KBrF6 (R-3): calculated and measured properties

Lattice constant c: calculated: GGA-PBEsol 7.327 Å; r²SCAN 7.285 Å | measured: 7.287 Å (K[AsF6] type, single crystal, 100 K, single-crystal XRD)
Lattice constant a: calculated: GGA-PBEsol 7.566 Å; r²SCAN 7.48 Å | measured: 7.445 Å (K[AsF6] type, single crystal, 100 K, single-crystal XRD)
Highest zone-center phonon (calculated without LO-TO splitting): calculated: SevenNet-l3i5 (machine-learned potential) 564.5 cm⁻¹; vdW-DF-C09 531.2 cm⁻¹; GGA-PBEsol 556.3 cm⁻¹; r2SCAN+D4 564.2 cm⁻¹; r²SCAN 562 cm⁻¹ | measured: 566 cm⁻¹ (powder, Raman spectroscopy at room temperature)